Computed values

At the PBEsol level, TcMnIr2 (space group Pmma) shows a theoretical band-gap energy of 0.00 eV.
At the PBE level, CaPtSi (space group P6₃/mmc) shows a theoretical band-gap energy of 0.00 eV.
At the HSE06 level, AuBa₂LiP₂ (space group P-6m2) shows a theoretical band-gap energy of 0.38 eV.
At the G0W0 with spin-orbit coupling level, lutetium tantalate (space group I4₁/a) shows a theoretical band-gap energy of 6.50 eV.
According to HSE06, Na₂Pd₄Pt₃S₈ (space group Immm) has a theoretical band-gap energy of 1.21 eV.
According to HSE06, CsAg2I3 (space group P-4m2) has a theoretical band-gap energy of 3.07 eV.
At the vdW-DF-cx level, Br₂Mg₂Te (space group R-3m) shows a theoretical band-gap energy of 1.53 eV.
At the r²SCAN level, ordered BaW₀.₅Mo₀.₅O₃ (space group Fm-3m) shows a theoretical band-gap energy of 0.00 eV.
According to HSE06, GaITe (space group P3m1) has a theoretical band-gap energy of 1.73 eV.
At the r²SCAN level, strontium metaphosphate (space group Pc) shows a theoretical band-gap energy of 5.96 eV. Measurements on SrP2O6 (amorphous) find an optical gap of 6.8 eV (VUV transmission edge).
According to HSE06, monoclinic cesium dihydrogen phosphate (space group P2₁/m) has a theoretical band-gap energy of 7.28 eV.
At the r²SCAN level, CsFe2S3 (space group Cmcm) shows a theoretical band-gap energy of 1.40 eV.
According to HSE06, ClIOPb₂ (space group Cmme) has a theoretical band-gap energy of 2.64 eV.
At the r²SCAN+rVV10 level, elpasolite Cs₂F₆LuNa shows a theoretical band-gap energy of 7.04 eV.
According to LDA, BiHgK (space group I4₁md) has a theoretical band-gap energy of 0.00 eV.
At the r²SCAN level, LaMn₄N₈Th₃ (space group P4/mmm) shows a theoretical band-gap energy of 0.00 eV.
According to r²SCAN, Hg₂Li₂O₃ (space group Cmcm) has a theoretical band-gap energy of 2.64 eV.
At the r²SCAN level, FLiNa₆Se₃ (space group P6₃mc) shows a theoretical band-gap energy of 2.11 eV.
At the r²SCAN level, titanium monohydride (space group Ibam) shows a theoretical band-gap energy of 0.00 eV.
At the HSE06 level, lead(II) oxide (space group Ibam) shows a theoretical band-gap energy of 2.97 eV. Experiment gives PbO (α-PbO litharge, tetragonal, P4/nmm) a band gap of 1.92 eV.
At the HSE06 level, double perovskite Ba₂NaO₆Re shows a theoretical band-gap energy of 3.31 eV.
According to HSE06, LiNbNi2Sb2 (space group I-42d) has a theoretical band-gap energy of 0.63 eV.
According to r²SCAN, CsHoK₂O₈P₂ (space group P-3m1) (remark: 4f levels left out) has a theoretical band-gap energy of 5.81 eV.
At the HSE06 level, germanium diiodide (space group Fd-3m) shows a theoretical band-gap energy of 2.89 eV. Experimentally, GeI2 (P-3m1) has a band gap of 2.59 eV (optical measurement).
According to r²SCAN, Cl₁₂Sc₇ (space group R3) has a theoretical band-gap energy of 0.61 eV.
According to r²SCANh, C₂K₂O₆Sn (space group R-3m) has a theoretical band-gap energy of 3.53 eV.
According to DD-r²SCANH with spin-orbit coupling, NaNbO₆W (space group R3) has a theoretical band-gap energy of 6.53 eV.
At the r²SCAN+rVV10 level, C₂CaLiN (space group R3m) shows a theoretical band-gap energy of 2.19 eV.
According to PBE, PbI2 (space group P21/c) has a theoretical band-gap energy of 2.24 eV. When PbI2 (P-3m1) is measured, the band gap is 2.3 eV.
According to HSE06, potassium hexafluoroaluminate (space group I4/m) has a theoretical band-gap energy of 8.70 eV.
According to r²SCAN+U, Li2Fe4O7 (space group C2) has a theoretical band-gap energy of 3.14 eV.
According to HSE06, CeN₂Sr (space group R-3m) has a theoretical band-gap energy of 2.12 eV.